DFT results

DSH gives Nb2Li3S11 (#15) a calculated Eg (direct) of 2.436 eV. LDA gives R-Nb2O5 (C2/m) a conduction-band effective mass of 0.65 m0. As measured, Nb2O5 (α) has an electron mass of 4 m_e (oxygen-deficient, n-type, Seebeck effect). PBEsol gives Pt7Mn (#65) (-0.75% biaxial strain in the (001) plane) a density of states N(E) averaged over approximately EF ± 0.2 eV of 1.218 states/eV per atom, a spin polarisation in the vicinity of the Fermi level of 21.74 %, a largest local spin magnetic moment μ_spin of 3.601 μB, an E(ε) − E(0) of 1.517 meV/atom and a mean in-plane stress σ∥ (positive = tensile) of -2.223 GPa. PBEsol predicts that Ni3Co2Fe3Mn2 (#123) has a formation energy from the elements of 0.0 eV atom⁻¹. LDA gives orthorhombic SiSe2 (-1.5% biaxial strain in the (001) plane) (remark: without LO-TO splitting) a highest-frequency Γ mode without LO–TO splitting of 501 cm⁻¹. Experimentally, unstrained SiSe2 (bulk chain structure of edge-sharing tetrahedra, Ibam) has a highest zone-centre phonon of 515 cm⁻¹ (Raman). PBEsol gives RuSbP (#31) (remark: without LO-TO splitting) a highest-frequency Γ mode without LO–TO splitting of 433 cm⁻¹. r2SCAN predicts that Cu2Zr8AsP (#83) (at 5 GPa) has a density of states N(E) averaged over approximately EF ± 0.4 eV of 0.793 states/eV per atom. PBEsol+DMFT predicts that CrSrO2 (#123) (remark: not the ground state) has a largest local d moment surviving at long times in the paramagnet of 3.771 μB and a maximum equal-time d-shell moment of 3.853 μB. r2SCAN+rVV10 predicts that Pb3STeSe (#12) (+2.4% biaxial strain in the (100) plane, other dimensions held) has a conduction-band effective mass of 0.16 m0. HSE06 predicts that ordered Sn0.5Si1.5O3 (#146) (remark: doubtful: it includes the strain energy of another functional's geometry) has a formation energy from the elements of -1.7 eV atom⁻¹. MACE-MPA-0 (machine-learned potential) gives Ir3CoLa2B4C2 (#21) an atomic volume of 13 Å^3/atom. r2SCAN gives Nb3Hf4C6 (#166) a D_calc of 9.912 g/cm^3, an average nearest-neighbor distance ⟨dNN⟩ of 2.191 Å, a lattice parameter a of 3.289 Å, a c of 57.13 Å and a mean radius of the first coordination shell around the hafnium site of 2.154 Å. PBEsol predicts that PtRh4Si2 (#166) has a calculated band gap Eg of 0.0 eV. MACE-MPA-0 (machine-learned potential) predicts that TaZrScO6 (#102) (+2.25% shear strain between [001] and [110]) has an E(ε) − E(0) of 1.716 meV/atom and a shear stress of 1.947 GPa. OFR2 predicts that Al8N4AsP3 (#8) (+0.75% uniaxial strain along [010]) has an atomic volume of 15 Å^3/atom. PET-OMat-S (machine-learned potential) gives Ni4Ti2HfSb4 (#40) a formation energy from the elements of -0.5 eV atom⁻¹.